Nb2O5 (Pmm2) (-0.5% biaxial strain in the (010) plane) was studied in DFT (PBEsol), where its direction-averaged hole mass m$_{h}$ (harmonic mean) equals 1.896 m₀, its E$_{strain}$ equals 1.064 meV/atom and its avg. in-plane stress (+ = tension) equals -2.416 GPa. K1 O6 Sc1 Zr2 (Pmm2) (at a pressure of 12 GPa) was studied in DFT (PBEsol), where its atomic volume equals 13 A^3/atom. As5 In6 Sb1 (P3m1) (-4.5% biaxial strain parallel to (11$\bar{2}$0)) was studied in RPBE, where its calculated bandgap equals 0.0 eV. Within DFT-LDA, Al1 B1 N2 (R3) is found to have a calculated smallest direct gap of 2.049 eV. Within DFT (PBEsol), ordered Mg$_{0.5}$Cd$_{0.25}$Zn$_{0.25}$Te (P3m1) (ordering with P3m1 symmetry, 30% of pairs unlike) is found to have a formation energy of -0.6 eV atom⁻¹. Gd2GeMoO8 (I-4) was studied in PBE+U, where its magnetic moment per atom equals 1.2 μB/atom. Cr1 S1 (P6$_{3}$/mmc) was studied in DFT (PBEsol) (remark: not the ground state), where its magnetic moment per atom equals 1.2 μB/atom. Within r2SCAN meta-GGA, C1 N4 V5 (R$\bar{3}$m) (at a pressure of 6 GPa) is found to have an atomic volume of 9 A^3/atom. Al2NP (R3m) (+1.2% biaxial strain in the (0001) plane) was studied in PET-OMat-S+D3(BJ) (machine-learned potential), where its E$_{strain}$ equals 2.631 meV/atom and its avg. in-plane stress (+ = tension) equals 2.388 GPa. Bi1 Cl1 Mn1 S2 (C2/m) ((001)-plane biaxial strain: +3%, cell clamped out of plane) was studied in BLYP+U, where its highest spin magnetic moment among all atomic sites equals 4.609 μ_B. Co1 Sc6 Te2 (P$\bar{6}$2m) was studied in SevenNet-l3i5 (machine-learned potential), where its formation energy equals -0.7 eV atom⁻¹. omega-phase Ti (+1.6% biaxial strain parallel to (11$\bar{2}$0)) was studied in MACE-MPA-0 (machine-learned potential), where its atomic volume equals 17 A^3/atom. When unstrained Ti (P63/mmc) is measured, the volume is 17.66 Å³/atom (diffraction). Within DFT-LDA, tetragonal PbTiO3 (P4mm) (+1.5% uniaxial strain along [110]) is found to have an atomic volume of 12 A^3/atom. As measured, unstrained PbTiO3 (P4mm) has a volume of 12.68 Å³/atom (298 K, diffraction). Ba2PbSnO6 (P4/mmm) (-0.5% uniaxial strain along [110]) was studied in r2SCAN meta-GGA, where its a-axis length equals 5.951 angstrom, its c lattice constant equals 4.220 angstrom, its density ρ equals 7.740 g cm⁻³, its mean nearest-neighbour distance equals 2.253 angstrom, its shortest Sn nearest-neighbour distance equals 2.046 angstrom and its maximum first-shell bond length around tin equals 2.110 angstrom. MnP-type NiGe was studied in MACE-MPA-0 (machine-learned potential), where its atomic volume equals 14 A^3/atom. Experiment gives it a volume of 13.40 Å³/atom (diffraction). Within MACE-MPA-0 (machine-learned potential), C54 TiGe$_{2}$ (Fddd) is found to have an atomic volume of 16 A^3/atom. Experimentally, it has a volume of 15.97 Å³/atom (diffraction).